Relaxed structures from a DFT study of interstitial Ag in BeO (P63mc)

They can include metastable forms and reference structures, such as a clean host or a free molecule. Learned potentials proposed many of the starting structures, and made any amorphous part.

A periodic cell (AgBe52O52, charge +1), relaxed in r2SCAN with forces of up to 0.35 eV/Å left:
105
Lattice="6.7271 6.991 0 -2.6908 9.3213 0 4.0363 2.3303 8.741" pbc="T T T"
Be 1.328 3.877 0.03
Be -0.055 6.23 0.04
Be 2.669 6.238 0.022
Be 5.388 6.218 0.035
Be -0.006 10.818 0.041
Be 5.353 10.869 0.001
Be 1.351 13.169 0.022
O 4.023 3.835 1.614
O 2.648 6.236 1.615
O -1.331 8.541 1.603
O 1.343 8.537 1.624
O 4.001 8.558 1.592
O 6.743 8.551 1.614
O 2.666 10.865 1.627
O 5.36 10.863 1.636
O 4.012 13.162 1.598
O 1.341 3.885 1.652
O -0.043 6.212 1.655
O 5.368 6.207 1.669
O -0.015 10.834 1.66
Be 3.931 5.376 2.126
Be 5.359 7.834 2.119
Be -1.363 10.074 2.139
Be 6.718 10.117 2.149
Be 4.08 14.703 2.116
Be 2.67 3.072 2.184
Be 1.313 5.441 2.184
Be 0.017 7.756 2.151
Be 2.687 7.769 2.163
Be 1.339 10.08 2.179
Be 4.007 10.102 2.168
Be 2.67 12.414 2.166
Be 5.353 12.406 2.18
O 3.59 5.179 3.657
O 5.367 8.154 3.692
O 4.369 14.543 3.687
O 2.618 2.993 3.834
O 1.242 5.438 3.828
O 8.023 7.715 3.834
O 0.092 7.751 3.81
O 2.713 7.759 3.819
O 1.328 10.08 3.834
O 3.972 10.159 3.823
O 6.747 10.166 3.806
O 2.654 12.443 3.822
O 5.374 12.36 3.827
Be 6.728 8.673 4.194
Be 5.5 15.45 4.2
Be 3.936 3.81 4.331
Be 1.341 3.899 4.344
Be 2.586 6.182 4.329
Ag 5.262 6.156 4.266
Be 4.007 8.621 4.336
Be 5.36 10.86 4.343
Be 4.059 13.137 4.337
Be 6.684 13.178 4.347
Be 1.385 8.535 4.351
Be -0.021 10.825 4.361
Be 2.654 10.898 4.352
Be 6.678 6.958 5.606
O 4.027 3.9 6.009
O 2.693 6.208 6.004
O 1.327 8.538 6.01
O 4.012 8.55 6.022
O 6.717 8.462 6.003
O 9.424 8.538 6.027
O 5.374 10.844 6.006
O 2.67 10.875 6.012
O 8.064 10.862 6.009
O 4.023 13.18 6.023
O 6.697 13.204 6.008
O 5.306 15.555 6.004
O 5.473 6.269 6.391
Be 2.665 7.756 6.546
Be 4.009 10.112 6.549
Be 6.72 10.13 6.542
Be 2.664 12.412 6.545
Be 5.377 12.393 6.549
Be 8.06 12.425 6.538
Be 6.75 14.725 6.546
Be 2.691 3.121 6.553
Be 3.994 5.422 6.611
Be 1.357 10.089 6.558
Be 8.198 7.835 6.675
Be 5.226 7.86 6.748
Be 4.034 14.575 6.749
O 4.008 5.428 8.232
O 2.675 7.758 8.188
O 8.065 7.761 8.231
O 4.019 10.093 8.19
O 6.718 10.085 8.161
O 9.408 10.088 8.196
O 2.68 12.422 8.188
O 5.37 12.404 8.191
O 8.054 12.427 8.176
O 6.707 14.747 8.164
O 8.057 17.079 8.2
O 6.742 5.381 8.295
O 5.345 7.809 8.294
Be 4.031 3.877 8.731
Be 2.682 10.871 8.715
Be 5.371 10.86 8.726
Be 8.056 10.879 8.711
Be 6.71 13.188 8.728
Be 8.055 15.514 8.717

A periodic cell (AgBe52O52, net moment 1 μB), relaxed in r2SCAN with forces of up to 0.17 eV/Å left:
105
Lattice="6.7271 6.991 0 -2.6908 9.3213 0 4.0363 2.3303 8.741" pbc="T T T"
Be 1.327 3.877 0.011
Be 2.668 6.244 0.028
Be 5.386 6.217 0.02
Be 0.004 10.817 0.042
Be 5.355 10.864 0.01
Be 1.359 13.168 0.025
Be -0.057 6.239 0.055
O 4.029 3.842 1.617
O 2.649 6.238 1.621
O 5.368 6.207 1.637
O -1.332 8.55 1.574
O 1.331 8.534 1.631
O 6.752 8.547 1.591
O 3.983 8.56 1.567
O 2.667 10.861 1.628
O 5.363 10.856 1.647
O 4.009 13.143 1.57
O 1.339 3.886 1.654
O -0.051 6.217 1.671
O -0.002 10.842 1.651
Be 3.946 5.388 2.13
Be 5.355 7.838 2.099
Be -1.351 10.08 2.128
Be 4.082 14.694 2.095
Be 2.675 3.08 2.185
Be 1.311 5.44 2.192
Be -0.008 7.765 2.176
Be 2.68 7.771 2.162
Be 1.338 10.08 2.179
Be 4.01 10.093 2.177
Be 6.722 10.097 2.169
Be 2.674 12.413 2.162
Be 5.347 12.405 2.195
O 5.327 8.212 3.606
O 4.401 14.483 3.6
O 3.607 5.197 3.656
O 2.638 3.01 3.834
O 1.244 5.443 3.836
O 8.081 7.744 3.775
O 0.067 7.774 3.832
O 2.69 7.767 3.815
O 1.336 10.087 3.83
O 6.762 10.125 3.828
O 3.958 10.164 3.829
O 5.382 12.329 3.839
O 2.655 12.436 3.815
Be 6.706 8.571 4.197
Be 5.406 15.481 4.207
Be 3.956 3.834 4.333
Be 1.339 3.888 4.344
Be 2.603 6.189 4.332
Ag 5.288 6.152 4.257
Be 4.009 8.605 4.321
Be -0.019 10.832 4.343
Be 5.371 10.831 4.343
Be 4.061 13.149 4.321
Be 6.675 13.189 4.345
Be 1.365 8.541 4.354
Be 2.654 10.9 4.353
Be 6.638 6.938 5.651
O 4.027 3.9 6.014
O 2.688 6.21 6.01
O 1.327 8.539 6.016
O 9.423 8.541 6.022
O 4.013 8.553 6.026
O 5.378 10.838 6.01
O 2.67 10.877 6.014
O 8.064 10.865 6.011
O 4.033 13.178 6.024
O 6.699 13.204 6.009
O 6.724 8.473 6.061
O 5.319 15.559 6.061
Be 2.691 3.122 6.546
O 5.467 6.267 6.515
Be 2.669 7.758 6.542
Be 1.351 10.091 6.549
Be 4.012 10.109 6.544
Be 6.722 10.111 6.544
Be 2.669 12.419 6.536
Be 5.381 12.39 6.543
Be 8.061 12.427 6.536
Be 6.734 14.733 6.544
Be 4.017 5.438 6.604
Be 8.189 7.832 6.672
Be 5.224 7.857 6.766
Be 4.032 14.576 6.76
O 3.991 5.423 8.242
O 2.683 7.756 8.188
O 8.064 7.76 8.239
O 4.018 10.097 8.188
O 6.713 10.092 8.169
O 9.406 10.089 8.188
O 2.684 12.428 8.176
O 5.375 12.4 8.191
O 8.055 12.431 8.175
O 6.714 14.739 8.168
O 8.059 17.078 8.188
O 6.762 5.367 8.316
O 5.337 7.835 8.323
Be 4.03 3.879 8.723
Be 2.683 10.878 8.703
Be 5.368 10.86 8.732
Be 8.049 10.882 8.702
Be 6.713 13.186 8.729
Be 8.058 15.506 8.705

A periodic cell (AgBe52O52, charge -2, net moment 1 μB), relaxed in r2SCAN with forces of up to 0.16 eV/Å left:
105
Lattice="6.7271 6.991 0 -2.6908 9.3213 0 4.0363 2.3303 8.741" pbc="T T T"
Be 0.035 1.549 0.026
Be 1.345 3.899 0.023
Be 2.7 6.244 0.035
Be 5.41 6.236 0.02
Be -1.323 8.539 0.028
Be 1.369 8.581 0.026
Be 4.056 8.552 0.042
Be 0.025 10.893 0.048
Be 2.734 10.895 0.016
Be 0.027 6.255 0.115
Be 5.391 10.891 0.099
Be 1.317 13.237 0.076
Be 4.028 13.241 0.115
O 5.428 6.263 1.624
O 1.352 3.901 1.658
O 4.019 3.895 1.669
O 2.715 6.241 1.658
O 0.073 6.292 1.731
O -1.338 8.574 1.657
O 1.371 8.598 1.658
O 4.069 8.56 1.671
O 6.765 8.569 1.671
O 5.413 10.847 1.746
O 0.021 10.911 1.687
O 2.718 10.912 1.67
O 3.98 13.272 1.756
Be 2.699 3.153 2.242
Be 1.372 5.462 2.206
Be 4.09 5.463 2.185
Be 0.014 7.829 2.187
Be 2.728 7.793 2.2
Be 5.417 7.789 2.194
Be -1.321 10.126 2.21
Be 1.378 10.146 2.209
Be 4.056 10.123 2.221
Be 6.75 10.116 2.241
Be 5.389 12.466 2.16
Be 4.039 14.799 2.24
Be 2.675 12.47 2.288
O 4.257 5.427 3.684
O 1.266 5.41 3.774
O 5.449 7.796 3.818
O -0.061 7.867 3.767
O 2.742 7.871 3.789
O 1.357 10.156 3.84
O 4.061 10.154 3.835
O 5.377 12.473 3.833
O 2.68 3.161 3.879
O 8.095 7.826 3.856
O 6.737 10.123 3.881
O 2.715 12.424 3.888
O 4.085 14.802 3.871
Be 5.395 6.234 4.338
Be 1.309 8.575 4.334
Be 4.115 8.605 4.348
Be 6.713 13.293 4.311
Be 1.346 3.934 4.432
Be 6.752 8.592 4.4
Be 0.025 10.938 4.401
Be 2.709 10.911 4.392
Be 5.396 10.941 4.381
Be 4.016 13.223 4.383
Be 5.367 15.602 4.39
Be 3.864 4.139 4.548
Be 2.376 6.383 4.562
O 2.999 5.324 5.54
Be 1.101 7.143 5.872
O 0.925 8.714 5.948
O 4.411 8.762 5.903
O 5.388 6.226 6.027
O 5.427 11.001 6.05
O 6.453 13.471 6.013
O 6.795 8.611 6.052
O 9.407 8.603 6.055
O 2.737 10.786 6.054
O 8.035 10.859 6.098
O 4.003 13.219 6.063
O 5.205 15.665 6.062
O 4.189 3.656 6.177
Be 4.172 5.264 6.543
Be 2.73 3.102 6.601
Ag 2.961 7.499 6.636
Be 5.482 7.814 6.551
Be 8.068 7.861 6.587
Be 1.324 10.111 6.57
Be 4.125 10.132 6.563
Be 6.727 10.158 6.594
Be 2.778 12.32 6.618
Be 8.482 12.379 6.58
Be 5.364 12.509 6.585
Be 3.977 14.775 6.573
Be 6.414 14.977 6.711
O 4.063 5.422 8.23
O 6.724 5.45 8.235
O 5.399 7.786 8.231
O 8.084 7.798 8.242
O 4.072 10.111 8.236
O 6.732 10.118 8.248
O 9.437 10.108 8.248
O 5.407 12.466 8.241
O 8.088 17.097 8.223
O 2.75 12.409 8.276
O 8.114 12.402 8.287
O 6.691 14.816 8.278
O 2.699 7.824 8.725

A periodic cell (AgBe52O52, charge -5), relaxed in r2SCAN with forces of up to 0.42 eV/Å left:
105
Lattice="6.7271 6.991 0 -2.6908 9.3213 0 4.0363 2.3303 8.741" pbc="T T T"
O -1.336 5.44 0.008
Be 2.708 6.249 0.037
Be 5.435 6.246 0.016
Be -1.321 8.533 0.013
Be 1.376 8.586 0.024
Be 0.021 10.889 0.046
Be 2.749 10.887 0.039
Be 0.062 1.551 0.096
Be 1.389 3.881 0.084
Be 0.007 6.216 0.095
Be 4.071 8.571 0.073
Be 1.336 13.226 0.069
Be 4.052 13.198 0.115
O 5.453 6.272 1.603
O -1.343 8.579 1.636
O 1.384 8.604 1.65
O 1.415 3.912 1.7
O 4.029 3.874 1.651
O 2.737 6.239 1.661
O 0.082 6.318 1.692
O 4.088 8.543 1.703
O 6.771 8.53 1.748
O 0.013 10.897 1.687
O 2.703 10.92 1.7
O 3.981 13.28 1.758
O 5.432 10.867 1.89
Be 5.402 12.43 2.143
Be 4.13 5.444 2.151
Be 1.36 5.455 2.177
Be 0.011 7.847 2.163
Be 2.744 7.798 2.205
Be 5.424 7.78 2.224
Be -1.317 10.122 2.245
Be 4.091 10.148 2.212
Be 6.751 10.135 2.242
Be 2.714 3.143 2.256
Be 1.385 10.144 2.26
Be 2.691 12.462 2.308
Be 4.043 14.795 2.254
O 4.467 5.321 3.583
O 1.154 5.366 3.682
O -0.119 7.944 3.708
O 2.763 7.849 3.765
O 5.45 7.784 3.844
O 5.364 12.498 3.845
O 2.691 3.146 3.862
O 8.096 7.849 3.887
O 4.053 10.13 3.857
O 6.752 10.111 3.92
O 1.355 10.191 3.852
O 2.769 12.387 3.886
O 4.131 14.824 3.887
Be 4.099 8.594 4.345
Be 5.407 10.963 4.338
Be 6.749 13.405 4.349
Be 5.422 6.218 4.353
Be 6.752 8.608 4.424
Be 0.057 10.941 4.422
Be 2.698 10.89 4.385
Be 4.033 13.222 4.387
Be 5.377 15.633 4.411
Be 1.383 3.98 4.451
Be 3.838 4.196 4.498
Be 2.145 6.393 4.491
Be 1.272 8.255 4.471
O 2.964 5.329 5.169
O 4.406 8.795 5.901
Be 7.765 13.939 5.925
O 5.359 6.236 6.018
O 0.92 8.699 6.004
O 6.279 13.569 5.981
O 4.135 3.723 6.133
O 6.774 8.625 6.08
O 9.416 8.627 6.083
O 2.717 10.814 6.063
O 8.059 10.842 6.098
O 5.425 11.027 6.05
O 3.94 13.23 6.074
O 5.178 15.721 6.088
Be 3.893 5.351 6.45
Be 2.716 3.207 6.64
Ag 2.954 7.514 6.574
Be 5.444 7.8 6.563
Be 8.069 7.897 6.597
Be 1.311 10.105 6.566
Be 4.12 10.167 6.554
Be 6.741 10.193 6.591
Be 2.711 12.371 6.604
Be 8.68 12.412 6.592
Be 5.327 12.537 6.582
Be 3.933 14.788 6.577
Be 6.407 14.988 6.711
O 6.761 5.448 8.238
O 5.422 7.782 8.247
O 4.076 10.107 8.228
O 5.394 12.466 8.245
O 8.098 17.086 8.226
Be 2.794 6.1 8.283
O 8.098 7.81 8.256
O 6.735 10.117 8.256
O 9.454 10.11 8.285
O 2.746 12.394 8.272
O 6.694 14.815 8.298
O 8.05 12.384 8.422
O 4.218 5.361 8.513

A periodic cell (AgBe52O52, charge -4, net moment 1 μB), relaxed in r2SCAN with forces of up to 0.20 eV/Å left:
105
Lattice="6.7271 6.991 0 -2.6908 9.3213 0 4.0363 2.3303 8.741" pbc="T T T"
Be 1.367 3.88 0.047
O -1.36 5.52 0.034
Be 2.702 6.246 0.036
Be 5.417 6.253 0.018
Be -1.326 8.541 0.022
Be 1.372 8.584 0.029
Be 0.015 10.889 0.047
Be 2.721 10.887 0.045
Be 0.05 1.555 0.062
Be 0.014 6.253 0.106
Be 4.053 8.565 0.064
Be 1.324 13.228 0.068
Be 4.016 13.244 0.133
O 4.017 3.877 1.65
O 5.447 6.278 1.605
O -1.341 8.576 1.646
O 1.385 3.896 1.666
O 2.733 6.234 1.657
O 0.09 6.316 1.706
O 4.083 8.548 1.693
O 6.771 8.55 1.713
O 1.381 8.597 1.657
O 0.018 10.895 1.689
O 2.702 10.916 1.701
O 5.423 10.85 1.766
O 3.956 13.286 1.773
Be 5.396 12.452 2.117
Be 2.705 3.141 2.244
Be 4.122 5.448 2.155
Be 1.364 5.45 2.173
Be 0.013 7.838 2.181
Be 2.744 7.79 2.203
Be 5.425 7.785 2.21
Be -1.319 10.123 2.228
Be 4.077 10.137 2.209
Be 6.748 10.129 2.233
Be 1.384 10.131 2.253
Be 2.673 12.467 2.313
Be 4.036 14.799 2.257
O 4.433 5.339 3.595
O 1.196 5.366 3.685
O -0.097 7.913 3.735
O 2.779 7.846 3.769
O 5.458 7.79 3.833
O 4.071 10.14 3.839
O 5.379 12.483 3.83
O 2.692 3.136 3.857
O 8.098 7.84 3.869
O 1.36 10.137 3.865
O 6.743 10.118 3.89
O 2.751 12.383 3.894
O 4.125 14.815 3.884
Be 5.42 6.219 4.341
Be 4.114 8.595 4.341
Be 1.386 3.967 4.436
Be 1.302 8.353 4.439
Be 6.757 8.606 4.407
Be 0.051 10.929 4.408
Be 2.705 10.885 4.388
Be 5.411 10.963 4.358
Be 4.035 13.213 4.376
Be 6.779 13.365 4.356
Be 5.378 15.62 4.4
Be 3.839 4.193 4.511
Be 2.191 6.4 4.501
O 2.971 5.32 5.235
O 4.388 8.782 5.901
Be 7.808 14.002 5.921
O 5.375 6.235 6.014
O 0.957 8.687 6.032
O 6.343 13.536 6.029
O 6.78 8.624 6.063
O 9.413 8.606 6.068
O 2.723 10.811 6.062
O 8.066 10.847 6.101
O 5.429 11.016 6.05
O 3.962 13.224 6.064
O 5.199 15.7 6.073
O 4.134 3.719 6.164
Be 3.975 5.371 6.497
Be 2.72 3.143 6.619
Ag 2.989 7.475 6.641
Be 5.455 7.809 6.552
Be 8.063 7.88 6.588
Be 1.319 10.109 6.578
Be 4.12 10.158 6.555
Be 6.744 10.185 6.59
Be 2.722 12.368 6.605
Be 8.662 12.392 6.593
Be 5.337 12.528 6.589
Be 3.951 14.781 6.568
Be 6.413 14.981 6.717
O 6.747 5.449 8.232
O 5.408 7.786 8.239
O 8.087 7.806 8.245
O 4.073 10.116 8.229
O 8.084 17.107 8.232
O 6.729 10.114 8.25
O 9.437 10.114 8.269
O 2.742 12.4 8.273
O 5.384 12.463 8.252
O 6.69 14.816 8.298
O 4.167 5.375 8.383
O 8.036 12.387 8.39
Be 9.443 13.196 8.594

A periodic cell (AgBe52O52, charge +3), relaxed in r2SCAN:
105
Lattice="6.7271 6.991 0 -2.6908 9.3213 0 4.0363 2.3303 8.741" pbc="T T T"
Be -0.003 1.536 0.005
Be 5.379 6.17 0.011
Be -1.342 8.495 0.013
Be 4.045 13.134 0.023
O 1.372 3.866 1.626
O 4.041 3.857 1.642
O 0.003 6.17 1.63
O 2.693 6.197 1.631
O 5.39 6.166 1.633
O -1.354 8.497 1.641
O 1.323 8.485 1.615
O 4.05 8.484 1.615
O 6.713 8.52 1.631
O -0.047 10.865 1.612
O 5.454 10.856 1.581
O 2.699 10.79 1.732
O 4.044 13.14 1.653
Be 1.202 10.01 2.021
Be 4.215 10.01 2.012
Be 2.691 3.091 2.127
Be 4.034 5.438 2.132
Be 2.684 7.741 2.124
Be -1.398 10.046 2.135
Be 1.351 5.415 2.156
Be -0.027 7.696 2.154
Be 5.401 7.702 2.151
Be 6.785 10.073 2.155
Be 2.694 12.422 2.159
Be 5.404 12.385 2.166
Be 4.036 14.699 2.172
O 0.897 9.923 3.746
O 4.541 9.899 3.726
O 2.729 3.076 3.836
O 1.363 5.428 3.825
O 4.016 5.482 3.798
O -0.068 7.661 3.816
O 5.43 7.663 3.81
O 7.967 7.692 3.797
O 2.679 7.864 3.816
O 6.849 10.064 3.823
O 5.386 12.362 3.829
O 2.65 12.48 3.828
O 4.024 14.68 3.827
Ag 2.735 10.263 3.978
Be 4.024 3.994 4.19
Be -0.243 10.853 4.28
Be 1.389 3.891 4.368
Be 2.676 6.199 4.364
Be 5.415 6.151 4.356
Be 1.181 8.391 4.395
Be 4.185 8.379 4.393
Be 6.711 8.507 4.355
Be 5.568 10.877 4.399
Be 4.054 13.15 4.372
Be 6.712 13.14 4.362
Be 5.336 15.461 4.351
Be 1.43 11.656 5.456
O 4.053 3.796 5.988
O 2.704 6.187 5.996
O 5.393 6.173 6.001
O 1.329 8.493 6.012
O 4.046 8.524 5.993
O 6.742 8.519 6.004
O 5.387 10.847 6.022
O 0.086 10.909 5.963
O 8.073 10.865 6.02
O 4.069 13.176 6.03
O 6.732 13.167 6.019
O 5.398 15.517 6.006
O 2.614 10.871 6.129
Be 4.056 5.451 6.546
Be 2.704 7.726 6.552
Be 5.401 7.728 6.559
Be 8.024 7.708 6.565
Be 4.086 10.05 6.585
Be 6.726 10.065 6.561
Be 9.316 10.143 6.65
Be 5.41 12.395 6.568
Be 8.072 12.418 6.556
Be 4.056 14.745 6.551
Be 6.705 14.697 6.572
Be 1.327 9.927 6.688
Be 2.834 12.488 6.693
O 4.054 5.394 8.162
O 6.74 5.413 8.187
O 2.698 7.737 8.176
O 5.388 7.736 8.184
O 8.085 7.738 8.179
O 4.033 10.06 8.191
O 6.73 10.063 8.189
O 9.419 10.063 8.209
O 2.701 12.403 8.237
O 5.388 12.393 8.22
O 8.082 12.396 8.208
O 6.73 14.703 8.221
O 8.06 17.024 8.241
Be 5.396 6.19 8.718
Be 4.042 8.501 8.73
Be 6.724 8.513 8.722
Be 5.379 10.822 8.715
Be 8.063 10.831 8.725
Be 4.042 13.202 8.732
Be 6.736 13.152 8.703
Be 9.454 13.183 8.692
Be 5.388 15.504 8.729

A periodic cell (AgBe52O52, charge +1), relaxed in r2SCAN with forces of up to 0.33 eV/Å left:
105
Lattice="6.7271 6.991 0 -2.6908 9.3213 0 4.0363 2.3303 8.741" pbc="T T T"
Be 2.66 6.164 0.006
Be -0.057 4.626 1.243
O -0.02 6.133 1.645
O 2.683 10.869 1.646
O 1.261 3.907 1.652
O 4.008 3.878 1.655
O 2.686 6.209 1.672
O 5.351 6.214 1.656
O -1.363 8.513 1.65
O 1.327 8.531 1.652
O 6.703 8.52 1.668
O 4.018 8.561 1.653
O -0.039 10.874 1.651
O 4.003 13.21 1.664
O 5.466 10.927 2.036
Be 2.702 3.074 2.188
Be 4.037 5.429 2.201
Be -0.017 7.802 2.188
Be 2.681 7.783 2.198
Be 5.345 7.75 2.191
Be -1.36 10.063 2.191
Be 1.323 10.095 2.183
Be 2.656 12.416 2.19
Be 3.999 14.772 2.193
Be 1.46 5.506 2.321
Be 3.984 10.082 2.255
Be 6.716 9.916 2.393
Be 5.22 12.52 2.388
O 2.662 3.097 3.807
O 4.01 5.428 3.843
O 8.052 7.745 3.834
O -0.019 7.756 3.807
O 2.671 7.757 3.841
O 5.36 7.763 3.833
O 1.315 10.099 3.821
O 2.665 12.418 3.832
O 4.01 14.754 3.835
O 1.329 5.43 3.877
O 6.733 10.041 3.939
O 4.001 10.091 3.876
O 5.336 12.47 3.936
Be 1.342 3.848 4.408
Be 4.009 3.863 4.362
Be 2.688 6.218 4.42
Be 5.363 6.211 4.359
Be 4.019 8.539 4.375
Be 6.712 8.487 4.426
Be 1.319 8.551 4.356
Be -0.028 10.861 4.374
Be 2.653 10.868 4.386
Be 5.356 10.869 4.417
Be 3.972 13.22 4.423
Be 6.695 13.229 4.407
Be 5.361 15.523 4.37
O 4.002 3.843 5.985
O 5.386 6.211 5.989
O 6.7 8.504 6.046
O 9.381 8.536 6.015
O 1.3 8.558 5.978
O 4.043 8.553 5.999
O 8.049 10.826 6
O 2.66 10.865 6.022
O 5.369 10.878 6.039
O 3.984 13.204 6.038
O 6.674 13.228 6
O 5.369 15.527 6.009
O 2.667 6.207 6.054
Be 4.068 5.383 6.503
Be 5.353 7.744 6.524
Be 2.66 7.836 6.503
Be 4.017 10.12 6.534
Be 7.957 12.367 6.51
Be 4.043 14.747 6.535
Be 6.713 14.761 6.548
Be 2.66 3.094 6.551
Be 8.054 7.749 6.562
Be 1.305 10.104 6.551
Be 6.697 10.063 6.569
Be 2.653 12.409 6.564
Be 5.338 12.433 6.569
O 7.613 12.166 8.04
O 4.35 5.227 8.077
O 2.667 8.166 8.073
O 6.809 5.421 8.195
O 5.321 7.714 8.222
O 8.045 7.75 8.218
O 6.642 9.983 8.219
O 9.37 10.113 8.207
O 4.043 10.168 8.191
O 2.671 12.363 8.211
O 5.267 12.431 8.213
O 6.739 14.751 8.204
O 7.998 17.152 8.207
Be 5.49 6.128 8.581
Be 4.027 8.677 8.581
Ag 9.286 13.145 8.649
Be 4.048 3.818 8.724
Be 9.371 8.568 8.737
Be 7.962 10.8 8.717
Be 2.657 10.864 8.728
Be 5.366 10.891 8.729
Be 3.982 13.179 8.732
Be 6.611 13.172 8.713
Be 5.411 15.527 8.736
Be 8.032 15.615 8.72

A periodic cell (AgBe52O52, charge -2, net moment 1 μB), relaxed in r2SCAN with forces of up to 0.32 eV/Å left:
105
Lattice="6.7271 6.991 0 -2.6908 9.3213 0 4.0363 2.3303 8.741" pbc="T T T"
Be 1.288 8.563 0.041
Be -0.014 10.894 0.029
Be 2.664 10.903 0.028
Be 5.358 10.856 0.007
Be 1.319 13.238 0.044
Be 4.012 13.196 0.03
O 5.467 5.656 1.443
O 0.454 1.773 1.489
Be 6.547 6.982 1.475
O 3.537 8.843 1.476
O 2.675 6.264 1.642
O 3.967 3.87 1.688
O 1.359 3.984 1.669
O -0.029 6.223 1.67
O -1.432 8.552 1.705
O 1.187 8.551 1.692
O 5.379 10.832 1.663
O 0.089 10.884 1.694
O 2.635 10.984 1.679
O 4.095 13.069 1.702
Be 2.666 3.134 2.192
Be 1.349 5.488 2.184
Be 4.054 5.465 2.171
Be -0.074 7.76 2.212
Be 2.585 7.82 2.172
Be 1.36 10.111 2.207
Be 6.767 10.107 2.176
Be 3.949 10.169 2.178
Be 5.412 12.357 2.208
Be 2.64 12.459 2.206
Be -1.228 10.223 2.3
Be 4.005 14.525 2.309
Ag 5.098 7.922 2.481
O 1.329 5.471 3.846
O 2.664 3.12 3.854
O 4.009 5.445 3.851
O -0.047 7.766 3.858
O 2.635 7.803 3.871
O 8.102 7.784 3.909
O 1.335 10.11 3.864
O 3.99 10.126 3.869
O 6.717 10.105 3.852
O 5.38 12.401 3.864
O 2.665 12.452 3.862
O 4.039 14.698 3.907
Be 1.319 3.91 4.371
Be 4.008 3.912 4.386
Be 2.683 6.246 4.378
Be 5.365 6.265 4.379
Be 1.295 8.548 4.388
Be 6.703 8.551 4.447
Be 0.001 10.9 4.418
Be 2.665 10.902 4.389
Be 5.362 10.854 4.394
Be 4.033 13.175 4.426
Be 6.704 13.207 4.389
Be 5.351 15.54 4.411
Be 3.92 8.61 4.567
O 5.289 7.845 4.685
O 3.998 3.891 6.017
O 2.673 6.248 6.024
O 1.27 8.532 6.016
O 9.423 8.559 6.033
O 2.658 10.915 6.011
O 5.344 10.873 6.042
O 8.034 10.934 5.998
O 4.047 13.189 6.038
O 6.692 13.221 6.03
O 5.345 15.545 6.05
O 5.37 6.096 6.127
O 6.832 8.627 6.122
O 3.833 8.655 6.19
Be 5.35 7.781 6.369
Be 2.637 3.14 6.537
Be 1.337 10.09 6.522
Be 2.674 12.453 6.533
Be 4.014 5.436 6.589
Be 2.609 7.783 6.628
Be 8.069 7.792 6.598
Be 6.711 10.124 6.585
Be 3.971 10.15 6.636
Be 5.367 12.421 6.585
Be 8.055 12.467 6.551
Be 4.009 14.744 6.61
Be 6.676 14.773 6.581
O 9.285 10.159 8.117
O 2.744 12.454 8.119
O 8.097 17.012 8.101
O 3.99 5.453 8.2
O 5.343 7.786 8.203
O 8.035 7.769 8.203
O 6.636 10.12 8.192
O 5.372 12.444 8.231
O 8.033 12.496 8.168
O 6.691 14.778 8.228
O 6.717 5.444 8.252
O 2.648 7.751 8.256
O 3.982 10.142 8.262
Be 4.043 3.833 8.724
Be 5.345 6.24 8.736
Be 9.458 8.533 8.679
Be 4.011 8.554 8.728
Be 6.688 8.564 8.706
Be 2.578 10.935 8.7
Be 7.963 10.932 8.715
